DFT results

1. ZrOS (P2$_1$3, no. 198), +1.5% strain along [111], no Poisson relaxation: DFT (PBE) energy relative to the unstrained cell 2.164 meV/atom, uniaxial stress, positive in tension 2.864 GPa
2. AlTaO$_4$ (I-4m2, no. 119): AM05 energy of formation -2.8 eV per atom
3. ordered In$_{0.25}$Ga$_{0.75}$S (P3m1, no. 156): SevenNet-l3i5+D3(BJ) (machine-learned potential) elastic constant C44 4.19 GPa, Poisson's ratio (Hill average) 0.327
4. Sr$_2$OCl$_2$ (Cmmm, no. 65): r2SCAN meta-GGA (remark: doubtful) hole mass (harmonic mean over directions) 2.253 m_e
5. Ni$_6$MnO$_8$ (R-3m, no. 166), (0001) biaxial strain, ε = +0.5%: PET-OMat-S (machine-learned potential) volume 10 Å³ per atom [measured: unstrained Ni6MnO8 (Fm-3m): volume = 9.60 Å³/atom (diffraction)]
6. bct C (I4/mmm, no. 139): DFT-LDA elastic constant C33 1265 GPa, elastic constant C44 467.8 GPa, Poisson's ratio (Hill average) 0.125, Vickers hardness (empirical estimate) 65.69 GPa, longitudinal speed of sound in a polycrystal 17.20 km/s, transverse speed of sound in a polycrystal 11.27 km/s [measured: C (Fd-3m): Poisson's ratio = 0.069 (isotropic average of measured elastic constants); C (diamond, Fd-3m): Knoop hardness = 8000 kgf/mm² (natural), longitudinal speed of sound = 18.5 km/s (natural diamond), transverse speed of sound = 12.8 km/s]
7. CdSSe4 (Pmn21): DFT-LDA computed band gap 0.6 eV
8. HfZr$_2$N$_3$ (P2$_1$/m, no. 11), +1% uniaxial strain parallel to [100]: DFT (PBE) longest distance from Zr to its first shell of neighbours 2.332 Å, mean transverse strain -0.261 %
9. MgAlSi (P4/nmm, no. 129): r2SCAN meta-GGA density of states within about 0.2 eV of the Fermi level 0.326 states/eV per atom
10. TaTi$_2$Al$_6$ (C222, no. 21), pressure: 20 GPa: LAK (remark: doubtful: the average over energy may be far from the value at the Fermi level itself, and can even change the other way) density of states within about 0.2 eV of the Fermi level 0.904 states/eV per atom
11. Sc$_4$Te$_2$Se (R-3m, no. 166), (0001) biaxial strain, ε = -2%: DFT-LDA density of states within about 0.2 eV of the Fermi level 0.966 states/eV per atom
12. Ge5Si2C (P3m1): DFT (PBEsol) lattice constant a 3.782 Å, lattice constant c 12.54 Å, density 4.613 g/cm³, mean distance to the nearest neighbour 2.260 Å, shortest distance from C to its first shell of neighbours 2.013 Å, longest distance from C to its first shell of neighbours 2.253 Å
13. CdCr2As2O10 (Fddd): PBE+U energy of formation -1.8 eV per atom
14. ordered PbHf$_{0.5}$Ti$_{0.5}$O$_3$ (P4/mmm, no. 123), pressure: 6 GPa: mBJ hole mass (harmonic mean over directions) 0.518 m_e
15. ordered CdS$_{0.25}$Se$_{0.25}$Te$_{0.5}$ (Pm, no. 6), -0.5% uniaxial strain parallel to [010]: PET-MAD-S 1.6 (machine-learned potential) volume 31 Å³ per atom
16. SrCo$_2$O$_3$ (Cmmm, no. 65), (010) biaxial strain, ε = +0.8%: DFT (PBE) volume 14 Å³ per atom
17. ZrAs (Fm-3m, no. 225): DFT (PBE) density of states within about 0.2 eV of the Fermi level 0.529 states/eV per atom, mean Fermi velocity 6.994 10⁵ m/s, shear modulus (Hill average) 61.25 GPa, Young's modulus (Hill average) 156.8 GPa, elastic constant C11 295.2 GPa, elastic constant C12 30.71 GPa
18. calcite CaCO$_3$: DFT (PBEsol) mean electron mass 1.73 electron masses
19. Ba2ZrTiO6 (P4/mmm), +2% biaxial strain in the (001) plane: DFT (PBE) (remark: doubtful) energy relative to the unstrained cell 10.17 meV/atom
20. ordered MoS$_{0.25}$Se$_{1.75}$ (Pm, no. 6), (001) biaxial strain, ε = -3%: r²SCAN+D3(BJ) hole mass (harmonic mean over directions) 1.155 m_e, energy relative to the unstrained cell 28.91 meV/atom, mean in-plane stress, positive in tension -7.839 GPa
21. CrNbVN$_3$ (P-62c, no. 190): PET-OMat-S (machine-learned potential) transverse speed of sound in a polycrystal 4.427 km/s, elastic Debye temperature 680.4 K
22. Na$_6$SbBi (P-6m2, no. 187), -0.5% uniaxial strain parallel to [1-100]: DFT-LDA volume 28 Å³ per atom
23. Cd$_4$HgZnS$_6$ (Cm, no. 8): GLLB-SC mean electron mass 0.15 electron masses
24. TiS (P63/mmc): DFT-LDA volume 14 Å³ per atom [measured: volume = 15.18 Å³/atom (diffraction)]
25. In$_2$O$_3$ (Pbcn, no. 60): r2SCAN meta-GGA (remark: doubtful: it includes the strain energy of another functional's geometry) energy relative to the Ia-3 structure 38.51 meV/atom
26. GaAl$_5$PAs$_5$ (Cm, no. 8): r2SCAN meta-GGA density 3.765 g/cm³, mean distance to the nearest neighbour 2.429 Å, lattice constant a 17.38 Å, lattice constant b 3.989 Å, lattice constant c 7.977 Å, β of the conventional cell 103.3 °
27. IrRh$_2$Co$_3$ (Cm, no. 8), shear strain of +4.5% between the [010] and [001] directions: DFT-LDA density of states within about 0.2 eV of the Fermi level 1.413 states/eV per atom, spin polarisation near the Fermi level 9.88 %, largest spin moment on one atom 1.512 μB
28. PdS (P6$_3$/mmc, no. 194): DFT (PBEsol) (remark: without LO-TO splitting) top optical phonon 222 cm⁻¹ [measured: PdS (tetragonal PdS, P42/m): highest zone-centre phonon = 400.1 cm⁻¹ (ceramic, 10 K, Raman scattering)]
29. Li4Co4PAs3 (Amm2): DFT (PBEsol) density of states within about 0.4 eV of the Fermi level 0.610 states/eV per atom
30. Sb$_2$Se$_3$, freestanding sheet, lattice fixed to that of Sb$_2$S$_3$: PBE0@PBE computed smallest direct gap 2.002 eV
31. Er$_3$TlC (Pm-3m, no. 221), lattice fixed to that of Sc$_3$TlC: DFT (PBEsol) net moment 1.7 μB per atom
32. ordered Hf$_{0.25}$Zr$_{0.25}$Ti$_{0.5}$GeSi (C2, no. 5): DFT (PBEsol) density of states within about 0.4 eV of the Fermi level 0.342 states/eV per atom